| crystal | symmetry | system | functional | remark | result | measured |
|---|---|---|---|---|---|---|
| Hf2ZrC3 | P-3m1 | - | PBEsol | - | formation energy -1.00 eV per atom | - |
| Hg4Te2SeS | Cm | - | PBEsol | - | volume 33.8 Å^3/atom | - |
| L21 Cu2CoSn | - | P = 2 GPa | r2SCAN | - | ΔV/V -1.388 % | - |
| CaBeTiPb2 | P4/nmm | - | WC | - | total magnetic moment per atom 0.00 μB/atom | - |
| GaAlO3 | R32 | - | PBE | - | formation energy -2.40 eV per atom | - |
| B1 LaBi | - | - | LDA | - | DOS near EF (about ±0.2 eV) 0.149 states/eV per atom | - |
| ScN | P63/mmc | - | PBEsol | - | volume 13.1 Å^3/atom | ScN (Fm-3m): volume 10.94 Å³/atom (diffraction) |
| InAlGe | P63/mmc | P = 8 GPa | SevenNet-l3i5 (machine-learned potential) | - | volume 18.6 Å^3/atom | - |
| Zr3MoN4 | P-6m2 | - | LAK | - | theoretical bandgap 0.00 eV | - |
| SnZrNb2S8 | P3m1 | +1.6% biaxial strain in the (0001) plane, other dimensions held | PBE+D3(BJ) | - | average nearest-neighbour interatomic distance 2.530 Å; minimum first-shell coordination distance d_min of Zr 2.541 Å; distance from Zr to its farthest first-shell neighbor 2.542 Å | - |
| ordered Sn0.5Ge0.5O2 | Cmmm | - | PBE | - | unit-cell parameter a 6.527 Å; unit-cell edge length b 6.645 Å; c 3.087 Å; calculated density 6.334 g/cc; average nearest-neighbour interatomic distance 1.952 Å | - |
| RuAl2 | P4/mmm | - | MACE-MPA-0 (machine-learned potential) | - | G_VRH 73.32 GPa; E_VRH 184.5 GPa; elastic constant C11 226.6 GPa; elastic constant C12 47.15 GPa; elastic constant C13 79.09 GPa; elastic constant C33 299.3 GPa | - |
| Sb2WSe6 | Aea2 | - | PET-OMAD-S (machine-learned potential) | without LO-TO splitting | maximum zone-center phonon frequency (no LO-TO splitting) 301 cm⁻¹ | - |
| LiB4Ge | Pmmm | - | PBE | - | theoretical bandgap 0.00 eV | - |
| ordered Si2.5Ge0.5C2 | Cm | +0.5% uniaxial deformation along [100] | PET-OMAD-S (machine-learned potential) | - | volume 12.0 Å^3/atom | - |
| ScAlO3 | R3m | - | rev-vdW-DF2 | - | conduction-band effective mass 1.60 mₑ | - |
| Pt2CuAl | P4/mmm | +3.6% uniaxial deformation along [001] | PBE | - | theoretical bandgap 0.00 eV | - |
| InScPI | P-6m2 | - | PBE | doubtful: it includes the strain energy of another functional's geometry | formation energy -0.73 eV per atom | - |
| In4GaAlN6 | Cm | -2% uniaxial deformation along [001] | revPBE | - | strain energy 2.928 meV/atom; σ (uniaxial, tension positive) -3.150 GPa | - |
| Ga3AlAs4 | Amm2 | at 4 GPa | PET-OMat-S (machine-learned potential) | - | volume 22.4 Å^3/atom | - |
| MnPTe3 | C2/m | biaxial ε∥ = -3%, (001) plane | vdW-DF | - | DOS near EF (about ±0.2 eV) 0.401 states/eV per atom; maximum local spin moment 2.673 μ_B | - |
| Sr2GdIrO6 | R-3 | - | PBE+U | - | formation energy -2.73 eV per atom | - |
| cubic perovskite YAlO3 | Pm-3m | P = 10 GPa | LDA | - | volume 9.3 Å^3/atom | YAlO3 (P63/mmc) at ambient pressure: volume 12.34 Å³/atom (diffraction) |
| ordered Ga0.5Al0.5Sb | P3m1 | -0.75% uniaxial deformation along [11-20] | PBE0@PBE | - | theoretical minimum vertical band gap 1.577 eV | - |
| IrNiSi4 | R-3m | P = 2 GPa | rev-vdW-DF2 | - | theoretical bandgap 0.00 eV | - |
| TiTaCN | R3m | - | revTPSS | - | formation energy -1.20 eV per atom | - |
| ScGaO3 | Cm | biaxial ε∥ = -0.8%, (010) plane | PBE | - | volume 11.5 Å^3/atom | - |
| PbCaHf2O6 | P4/mmm | - | r2SCAN | doubtful | hole conductivity effective mass (directional harmonic mean) 0.539 mₑ | - |
| wurtzite AlN | P63mc | biaxial ε∥ = +1%, (10-10) plane | PBE | - | lowest Γ-point phonon frequency excluding acoustic modes (imaginary reported as negative) 234.0 cm⁻¹; mean electronic dielectric constant ε∞ 4.575 | unstrained AlN (P63mc): electronic permittivity 4.6 |
| HfSe2 | - | sheet, +1% biaxial strain in its plane | r²SCAN+SOC | - | theoretical bandgap 1.16 eV | - |
| hexagonal diamond Sn | P63/mmc | - | GFN1-xTB (tight binding) | - | compression modulus 58 GPa | Sn (I41/amd): bulk modulus 52 GPa (commercial purity) |
| HfGeO4 | P2/c | - | MACE-MPA-0 (machine-learned potential) | - | volume 10.5 Å^3/atom | HfGeO4 (I41/a): volume 10.34 Å³/atom (diffraction) |